First-principles data

- orthorhombic tungsten phosphide: r2SCAN formation enthalpy -0.4 eV atom⁻¹
- Zr3C2Sb2 (R-3m): r2SCAN formation enthalpy -0.8 eV atom⁻¹
- Be2Al3As3Te2 (R3m): r2SCAN formation enthalpy -0.5 eV atom⁻¹
- tantalum molybdenum telluride (TaMo2Te4) (P-1): r2SCAN formation enthalpy -0.3 eV atom⁻¹
- NdPtSn intermetallic (P-62m): r2SCAN formation enthalpy -1.1 eV atom⁻¹
- KSr3Ir2Ta2O12 (P4_2/n): r2SCAN formation enthalpy -2.5 eV atom⁻¹
- potassium molybdenum oxide (K3MoO5) (P6_3mc): r2SCAN+U formation enthalpy -1.9 eV atom⁻¹
- iridium tin germanide (Ir2Sn3Ge) (R-3m): r2SCAN formation enthalpy -0.3 eV atom⁻¹
- Hf12Al4C7 (P-3m1): r2SCAN formation enthalpy -0.8 eV atom⁻¹
- yttrium dialuminide (YAl2) (Fd-3m): PBEsol formation enthalpy -0.6 eV atom⁻¹ [experiment: formation enthalpy = -160.4 kJ/mol (Calvet calorimetry)]
- Zr2TiGeO8 (I-4): r2SCAN formation enthalpy -3.2 eV atom⁻¹
- WSi2N4 (P6_3/mmc): r2SCAN+rVV10 formation enthalpy -1.2 eV atom⁻¹